Calculated properties

hexagonal Mg3Y3CuGe2 (P-62m), (10-10)-oriented surface, 12.4 Å thick layer; DFT-r2SCAN; surface energy per unit area: 1.3 J m⁻²
monoclinic InSbTe4 (C2/m); DFT-PBEsol; cell parameter a: 13.33 angstrom; lattice parameter b: 4.324 angstrom; lattice constant c: 7.512 angstrom; volumetric mass density: 6.880 g/cm^3; mean nearest-neighbor separation: 3.015 angstrom; conventional unit-cell parameter β: 123.6 °
gamma′-Ni3Al; DFT-r2SCAN; average DOS within approximately ±0.4 eV of the Fermi level: 0.629 states/eV per atom; degree of spin polarisation around E_F: -50.50 %; highest spin magnetic moment among all atomic sites: 0.329 μ_B [observed: ordered moment 0.075 μB (cubic Cu3Au type (L1_2), for Ni, magnetisation)]
CrHfCN (Cm), neutral C vacancy, 32-atom cell, from the pure elements; DFT-r2SCAN; defect formation energy: 1.7 eV
B31 RhGe; DFT-r2SCAN; atomic volume: 15 Å³ per atom [observed: volume 15.01 Å³/atom (diffraction)]
CrIr2Ru3 (Amm2); MACE-MPA-0 (machine-learned potential); atomic volume: 14 Å³ per atom
Mg2AuAg, thin film exposing the (110) face, ~9 Å thick; DFT-r2SCAN; electron work function: 4.0 eV
tetragonal MnCo2Sn (P4/mmm), neutral Sn vacancy defect (Vac_Sn), supercell of 32 atoms; PBEsol+DMFT; largest local d moment surviving at long times in the paramagnet: 3.618 μ_B; maximum instantaneous local moment of a d shell: 3.754 μ_B